rhombohedral Mo2SSe2Te (#160), -2.4% (0001) biaxial strain by rVV10 (remark: without LO-TO splitting) -> highest optical phonon frequency at Γ 412 cm^-1
Au2WS4 (I-42m), on the lattice of Ag2WS4 by rVV10 (remark: without LO-TO splitting) -> highest optical phonon frequency at Γ 414 cm^-1
hexagonal Cu6ZnGe (#187) by DFT-r2SCAN -> room-temperature resistivity 7 μΩ·cm
tetragonal Mg2SiGeAs4 (#82) by AM05 -> minimum optical phonon frequency ω_min at the Γ point (imaginary modes negative) 70.40 cm^-1
Ta2CdC (P63/mmc) by DFT-r2SCAN -> formation enthalpy -0.4 eV/atom
cubic ScPdPtSn (#216) by HSE12s+SOC -> calculated band-gap energy 0.0 eV
tetragonal AuAlTe2 (#122) by DFT (LDA) (remark: doubtful: the gap is so narrow that the bands may be inverted) -> hole effective mass (harmonic mean over directions) 0.081 m_e
trigonal carborundum (SiC) (#156) by DFT-PBEsol -> volume per atom 10 Å³/atom; vs experiment: SiC (R3m): volume = 10.35 Å³/atom (diffraction)
orthorhombic GaAl2P2Sb (#44) by PBEsol0 -> calculated band-gap energy 2.1 eV
monoclinic Sn3Ge3Se2Te4 (#8), at p = 6 GPa by rVV10 -> volume per atom 26 Å³/atom
Mn (R-3m), at 5 GPa by DFT-r2SCAN (remark: without LO-TO splitting) -> highest optical phonon frequency at Γ 298 cm^-1
orthorhombic Nb2WMo (#47) by DFT-r2SCAN -> B0 235 GPa
orthorhombic SrMg2Zr2O7 (#44) by DFT-PBEsol -> polycrystalline shear wave velocity 3.893 km s⁻¹, Debye temperature ΘD from the average sound velocity 556.4 K
trigonal Mg2Al2S3Te2 (#164), -1.6% (0001) biaxial strain by MACE-MPA-0+D3(BJ) (machine-learned potential) (remark: without LO-TO splitting) -> highest optical phonon frequency at Γ 558 cm^-1
trigonal BaSrSeSO8 (#156), +0.5% (10-10) biaxial strain by DFT-PBEsol -> volume per atom 18 Å³/atom
Sc4As3S (Cmmm), +2% biaxial strain in the (001) plane, other dimensions held by DFT-r2SCAN (remark: without LO-TO splitting) -> highest optical phonon frequency at Γ 274 cm^-1
Ta4Rh (I4/m) by DFT-HSE06 -> formation enthalpy -0.3 eV/atom
tetragonal Pb4CdTe5 (#139) by optB88-vdW -> volume per atom 35 Å³/atom
monoclinic Ga2Al2As2PSb (#3) by r²SCAN+SOC -> hole effective mass (harmonic mean over directions) 0.177 m_e, alloy formation enthalpy from the Cmm2 parent compounds Ga2Al2As3Sb and Ga2Al2P3Sb 2.777 meV per atom
rhombohedral CsRb2BiF6 (#146), -0.5% (0001) biaxial strain by PET-MAD-S 1.6 (machine-learned potential) -> elastic strain energy 0.156 meV per atom, average in-plane stress (tensile positive) -0.210 GPa
rhombohedral titanium nitride bromide (TiNBr) (#166), uniaxial strain ε = -1% along [11-20] by optB88-vdW -> elastic strain energy 0.672 meV per atom, applied uniaxial stress (σ > 0 for tension) -1.355 GPa
monoclinic strontium orthogermanate (Sr2GeO4) (#11) by DFT-r2SCAN -> mass density 4.703 g/cc, ⟨dNN⟩ 1.964 Å, unit cell dimension a 5.732 Å, cell length b 5.858 Å, unit-cell edge length c 6.950 Å, lattice parameter β (conventional cell) 109.3 degrees
InGa4Sb2P3 (Cm) by DFT-r2SCAN -> formation enthalpy -0.3 eV/atom
tetragonal Cs2BrIF2 (#107) by DFT-HSE06 -> volume per atom 34 Å³/atom
MgZnO2 (R3m), at 4 GPa by ωB97X -> calculated band-gap energy 8.5 eV; vs experiment: MgZnO2 (alloy, P63mc): band gap = 4.5 eV (film)
tetragonal GdCuMnGe2 (#119) by DFT-r2SCAN -> volume per atom 18 Å³/atom
tetragonal MgY2 (#123) by DFT-r2SCAN -> ρλ figure of merit for c-axis transport 18.51 10⁻¹⁶ Ω m²
CdSiN2 (I-42d), at 8 GPa by DFT-PBEsol -> minimum optical phonon frequency ω_min at the Γ point (imaginary modes negative) 128.8 cm^-1, lattice thermal conductivity (κxx + κyy + κzz)/3 at room temperature 31.03 W/m-K, κph(300 K) perpendicular to the c axis 32.53 W/m-K, κL along the c axis at room temperature 28.04 W/m-K, average κL at room temperature (isotopically pure) 33.33 W/m-K
monoclinic Ca3TaO4 (#13) by TM (remark: doubtful: it includes the strain energy of another functional's geometry) -> formation enthalpy -2.5 eV/atom
alpha-quartz GeO2 (P3121), -0.8% uniaxial strain along [1-100] by MACE-MPA-0+D3(BJ) (machine-learned potential) -> volume per atom 14 Å³/atom; vs experiment: unstrained GeO2 (P3121): volume = 13.54 Å³/atom (298 K, diffraction)
Pd3Au (R-3m) by DFT (LDA) -> D(E) averaged from about 0.4 eV below to about 0.4 eV above EF 1.432 states/eV per atom
CaZn3O4 (R-3m) by DFT-HSE06 -> calculated min. direct gap 3.373 eV